compound	space group	lab value	theory	atomic volume [Å³/atom]
AlN	Fm-3m	AlN (P63mc): volume = 10.43 Å³/atom (diffraction)	r²SCAN	8.2
SrMgPtO4	Pnma	-	r²SCAN	12.1
TiO(NO3)2	Cmc21	-	r²SCAN+rVV10	12.0
Lu₄Ga₂O₉	P2₁/c	-	HSE06	13.4
Mo₁₁Si₅	I422	-	r²SCAN	14.7
MgBi₂	I4/mmm	-	optB86b-vdW	28.3
Sc₃Sb₂S	P3̄m1	-	r²SCAN+rVV10	22.4
Cs₂InSnF₆	Fm3̄m	-	PBEsol	20.1